Computed values

[MS0] bismuth oxyselenide [I4/mmm]: mean atomic volume = 19 Å³ per atom [experimental value: volume 18.49 Å³/atom (diffraction)]
[DFT (r2SCAN)] Ti4SnSiC2 [P-6m2], +1% uniaxial strain along [11-20], other dimensions held: near-Fermi-level density of states (DOS, window half-width ≈ 0.2 eV) = 0.397 states/eV per atom, strain energy = 1.232 meV atom⁻¹, uniaxial stress (tension positive) = 2.875 GPa
[DFT-PBEsol] NaPrRuH6 [P4/nmm]: mean atomic volume = 11 Å³ per atom
[HSE06+BSE] Y2SiCrO8 [I-4], at 6 GPa: ground-state direct-exciton binding energy = 0.627 eV
[PBEsol+DMFT] Nb2VS2Se4 [P3m1]: computed E_gap = 0.0 eV
[hybrid DFT (HSE06)] NbVS2Se2 [P-3m1]: net spin moment = 0.3 μ_B/atom
[DFT-PBEsol] TaV2Ni6Hg3 [Cmmm]: lowest optical phonon frequency at Γ (imaginary shown as negative) = 45.73 cm-1
[r2SCAN+D3(BJ)] indium aluminum phosphide InAl5P6 [C222], -2.25% biaxial strain in the (001) plane: mean atomic volume = 20 Å³ per atom
[B1WC] ordered CdSe0.5Te0.5 [R3m], on the lattice of Hg2SeTe: computed min. direct gap = 0.993 eV
[DFT (r2SCAN)] hafnium cobalt iridium silicide Hf3Co2Ir2Si5 [Pmm2]: mean atomic volume = 16 Å³ per atom
[HSE06+BSE] C16H11IO [P1]: ground-state direct-exciton binding energy = 1.720 eV, energy of the lowest optically active exciton = 2.208 eV
[DFT (r2SCAN)] CaY3Al8 [R3m], -2% biaxial strain in the (0001) plane: lattice parameter a = 5.464 Å, cell parameter along the c axis = 27.55 Å, mass density = 3.655 g/cm³, ⟨d_NN⟩ = 2.894 Å, shortest Al nearest-neighbour distance = 2.723 Å, d_max from Al to its first coordination shell = 2.804 Å
[hybrid DFT (HSE06)] C13H11Br2N2Sb [Cm], at 2 GPa: computed min. direct gap = 2.981 eV
[DFT-PBEsol] barium strontium iron oxide Ba3SrFe2O9 [P-3m1] (remark: doubtful): electron band mass = 2.59 m₀
[DFT-PBEsol] rubidium sodium copper phosphide RbNa2Cu3P2 [R-3m]: lowest optical phonon frequency at Γ (imaginary shown as negative) = 91.38 cm-1
[HISS] Zn3BeN2O [P4/mmm] (remark: without LO-TO splitting): top zone-centre optical mode = 1345 cm-1
[DFT (r2SCAN)] AlLu2TaO7 [Cmcm]: formation energy from the elements = -3.2 eV/atom
[GFN1-xTB (tight binding)] silicon carbide [P3m1], +2% uniaxial strain along [1-100], other dimensions held: hole effective mass (harmonic mean over directions) = 0.986 m₀, strain energy = 5.535 meV atom⁻¹, uniaxial stress (tension positive) = 7.747 GPa [experimental value: unstrained SiC (alpha, wurtzite, P63mc): hole mass 1 m_e (300 K)]
[vdW-DF-cx] WMoRuNi intermetallic [Pmm2] (remark: doubtful: it includes the strain energy of another functional's geometry): formation energy from the elements = 0.0 eV/atom
[MACE-MPA-0 (machine-learned potential)] CrCuNi2 intermetallic [F222]: G_H = 83.71 GPa, modulus of elasticity (Hill average) = 214.6 GPa, maximum zone-centre vibrational frequency of the computational cell = 270.2 cm-1, Voigt-Reuss-Hill Poisson ratio ν_VRH = 0.282, polycrystalline longitudinal sound velocity = 5.766 km s⁻¹, transverse elastic wave velocity in the polycrystal = 3.177 km s⁻¹
[DFT (r2SCAN)] hafnium zirconium nitride HfZr2N [Immm], +0.75% biaxial strain in the (001) plane: near-Fermi-level density of states (DOS, window half-width ≈ 0.2 eV) = 0.469 states/eV per atom, Fermi-surface average of v_F = 4.086 10⁵ m/s, strain energy = 2.057 meV atom⁻¹, mean in-plane normal stress in the tension-positive convention = 2.530 GPa
[EAM (force field)] Ti5Co4Pt [P4/mmm] (remark: doubtful: it relaxed to a cell whose proportions differ from the given one's by over 8%): mean atomic volume = 15 Å³ per atom
[HSE12] ScSeF [P63mc]: computed min. direct gap = 3.335 eV
[PET-OMAD-S (machine-learned potential)] indium aluminum gallium sulfide In2AlGaS4 [C2], C2 order with 33% unlike pairs: mean atomic volume = 23 Å³ per atom